{"compound": "cubic SnBaO3", "method": "PET-OMat-S (machine-learned potential)", "volume per atom [Å^3/atom]": 15, "experiment": "volume 13.87 Å³/atom (diffraction)"}
{"compound": "CuCoNb6", "space_group": "Pm-3, no. 200", "system": "uniaxial [001] strain of -0.8%", "method": "SevenNet-l3i5 (machine-learned potential)", "volume per atom [Å^3/atom]": 17}
{"compound": "SnGeO4", "space_group": "Cmmm, no. 65", "system": "(010) biaxial strain, ε = -1.5%", "method": "PBE", "frequency of the lowest Γ-point optical mode (negative values denote imaginary frequencies) [cm⁻¹]": 95.43}
{"compound": "HfO2", "space_group": "P42/nmc", "system": "+3% uniaxial strain along [100]", "method": "LDA", "remark": "without LO-TO splitting", "highest Γ-point phonon frequency [cm⁻¹]": 681, "experiment": "unstrained HfO2 (P21/c): highest zone-centre phonon 773 cm⁻¹ (Raman scattering)"}
{"compound": "SiO2", "space_group": "I-4m2, no. 119", "system": "(100) biaxial strain, ε = +0.75%", "method": "non-SCC DFTB (tight binding)", "strain energy [meV per atom]": 0.838, "mean biaxial stress (tension positive) [GPa]": 0.901}
{"compound": "cubic ZnS", "system": "(001) biaxial strain, ε = +2.4%", "method": "GW (G0W0@PBE)", "calculated minimum vertical band gap [eV]": 2.943, "experiment": "unstrained ZnS (zinc blende, F-43m): band gap 3.7 eV"}
{"compound": "PdHfSi", "space_group": "Pnma, no. 62", "method": "PBE0+D3(BJ)-ATM", "calculated energy gap [eV]": 0.0}
{"compound": "forsterite (Mg2SiO4)", "method": "SevenNet-0+D3(BJ) (machine-learned potential)", "volume per atom [Å^3/atom]": 10, "experiment": "volume 10.34 Å³/atom (diffraction)"}
{"compound": "Ni2Ir3RuSi3", "space_group": "P3m1, no. 156", "method": "rSCAN", "mean density of states in a window of roughly ±0.2 eV centred on E_F [states/eV per atom]": 0.651}
{"compound": "IrCeAs", "space_group": "P63/mmc, no. 194", "method": "PBEsol", "volume per atom [Å^3/atom]": 20}
{"compound": "MoTe2", "system": "sheet, +4.8% uniaxial strain along a shortest lattice vector", "method": "LDA", "E_vac − E_CBM [eV]": 4.2}
{"compound": "SnGeSeTe", "space_group": "Pmm2, no. 25", "system": "+1.5% (001) biaxial strain, out-of-plane dimension fixed", "method": "PBE", "calculated energy gap [eV]": 0.0}
{"compound": "Sc2O3", "space_group": "R-3c, no. 167", "method": "PBE", "C33 [GPa]": 246.2, "C44 [GPa]": 83.52}
{"compound": "L10 PtNi", "system": "magnetic moments reversed on every other (001) plane", "method": "PBEsol", "maximum site-projected spin moment [μ_B]": 0.000, "energy with respect to the ferromagnetically initialized state [meV per Ni atom]": 21.62, "experiment": "Ni0.5Pt0.5 (alloy, Fm-3m): ordered moment 0.28 μB (for Ni, magnetic diffuse neutron scattering)"}
{"compound": "Ti2CaBaO6", "space_group": "Pmm2, no. 25", "method": "HSEsol", "calculated energy gap [eV]": 3.5}
{"compound": "SnHfCl8", "space_group": "P2, no. 3", "method": "LDA", "average electron effective mass [m_0]": 2.08}
{"compound": "AlCuPt2", "space_group": "P4/mmm, no. 123", "system": "(100) biaxial strain, ε = -0.5%", "method": "PET-MAD-S 1.6 (machine-learned potential)", "volume per atom [Å^3/atom]": 14}
{"compound": "Mo7W", "space_group": "P2/m, no. 10", "method": "PET-OMat-S (machine-learned potential)", "volume per atom [Å^3/atom]": 16}
{"compound": "AuLiSb", "space_group": "P4/nmm, no. 129", "method": "BLYP", "mean density of states in a window of roughly ±0.2 eV centred on E_F [states/eV per atom]": 0.599}
{"compound": "alpha-Bi", "method": "PBE", "volume per atom [Å^3/atom]": 37, "experiment": "volume 34.99 Å³/atom (4 K, diffraction)"}
{"compound": "hcp Y", "space_group": "P63/mmc", "method": "revPBE", "mean density of states in a window of roughly ±0.2 eV centred on E_F [states/eV per atom]": 1.935}
{"compound": "MoSTe", "system": "sheet", "method": "PBE", "remark": "doubtful", "E_vac − E_CBM [eV]": 3.4}
{"compound": "TaLaBa2S6", "space_group": "Fm-3m, no. 225", "system": "at p = 4 GPa", "method": "PBEsol", "lattice parameter a [Å]": 10.07, "volumetric mass density [g/cm³]": 5.115, "mean NN distance [Å]": 2.642, "average of the 6 shortest interatomic distances from the La site [Å]": 2.661}
{"compound": "CdHgZn2S4", "space_group": "P3m1", "system": "+3% biaxial strain in the (0001) plane, other dimensions held", "method": "PBEsol+D3(BJ)", "reciprocal of the direction-averaged inverse hole effective mass [m_0]": 0.406, "strain energy [meV per atom]": 17.26, "mean biaxial stress (tension positive) [GPa]": 3.939}
{"compound": "PbHfBa2O6", "space_group": "Cmmm, no. 65", "system": "fixed Sr2HfPbO6 cell", "method": "LDA", "mean NN distance [Å]": 2.218, "average of the 5 shortest interatomic distances from the Ba site [Å]": 2.909}
{"compound": "Cd7SSe2Te4", "space_group": "Cm, no. 8", "system": "(001) biaxial strain, ε = +0.8%", "method": "PBE", "maximum distance from S to its first-shell neighbors [Å]": 2.656, "ε_⊥ (normal to the (001) plane) [%]": -1.056}
{"compound": "Sr2OCl2", "space_group": "Cmmm, no. 65", "system": "fixed Sr2OBr2 cell", "method": "WC", "reciprocal of the direction-averaged inverse hole effective mass [m_0]": 2.086}
{"compound": "FeLi2P2S6", "space_group": "P312, no. 149", "system": "(0001) biaxial strain, ε = +0.5%", "method": "PBE", "magnetic moment per atom [Bohr magnetons per atom]": 0.4}
{"compound": "cubic perovskite CaSnO3", "space_group": "Pm-3m", "method": "PBEsol", "remark": "doubtful", "calculated energy gap [eV]": 1.6, "experiment": "CaSnO3 (orthorhombic perovskite): band gap 4.4 eV"}
{"compound": "NbTaP2", "space_group": "Imm2, no. 44", "system": "uniaxial [010] strain of +4.5%", "method": "WC", "volume per atom [Å^3/atom]": 16}
{"compound": "Li4H3O3Br", "space_group": "P21/m, no. 11", "method": "PBE+D3(BJ)", "calculated minimum vertical band gap [eV]": 4.572}
{"compound": "MoW3S6Te2", "space_group": "Pm, no. 6", "system": "+1.5% (001) biaxial strain, out-of-plane dimension fixed", "method": "PBE0@PBE", "calculated energy gap [eV]": 1.8}